Calculated properties

When intermetallic TaRu2Al in P4/mmm is calculated with GGA-PBEsol, the θD^el is 449.4 K. When tetragonal lead titanium oxide in P4mm (at 5 GPa) is calculated with GGA-PBE, the average volume per atom is 12.5 Å3/atom. Measurements on PbTiO3 (P4mm) at ambient pressure find a volume of 12.62 Å³/atom (298 K, diffraction). We ran DFT-LDA on B3 zinc(II) oxide (at 8 GPa) and found that its average volume per atom is 10.9 Å3/atom. In the lab, ZnO (P63mc) at ambient pressure shows a volume of 11.90 Å³/atom (293 K, diffraction). We ran LAK on CsCl-type LiAg in Pm-3m and found that its DOS within ~0.2 eV of EF is 0.283 states/eV per atom. When the titanium niobium boride TiNbB in P3m1 is calculated with GGA-PBE, the average volume per atom is 14.5 Å3/atom. When rock-salt magnesium selenide in Fm-3m (at 1.5 GPa) is calculated with GGA-PBE, the calculated bandgap energy is 1.86 eV. In experiments on MgSe (zinc blende, F-43m) at ambient pressure, the band gap is 4.05 eV (300 K). When matlockite-type BaFCl in P4/nmm is calculated with PET-OMAD-S (machine-learned potential), the average volume per atom is 22.7 Å3/atom. In the lab, it shows a volume of 23.25 Å³/atom (diffraction). We ran PET-OMAD-S (machine-learned potential) on ordered Si0.5Sn0.5 in P-6m2 and found that its average volume per atom is 26.8 Å3/atom. We ran r²SCAN on potassium telluride (K2Te) in Fm-3m (+2% uniaxial strain along [001]) and found that its average volume per atom is 46.1 Å3/atom. Experiment gives unstrained K2Te (Fm-3m) a volume of 45.15 Å³/atom (diffraction). We ran DFT-LDA on TaVSi in P3m1 and found that its average volume per atom is 15.2 Å3/atom. When stishovite (silicon dioxide) in P42/mnm (at 4 GPa) is calculated with GGA-PBEsol (remark: without LO-TO splitting), the highest optical phonon frequency at Γ is 943 cm-1. In experiments on SiO2 (P42/mnm) at ambient pressure, the highest zone-centre phonon is 966.2 cm⁻¹ (Raman). We ran r²SCAN on yttrium monoselenide (YSe) in Fm-3m (on the lattice of YS) and found that its electrical resistivity at 300 K is 18.7 μΩ·cm.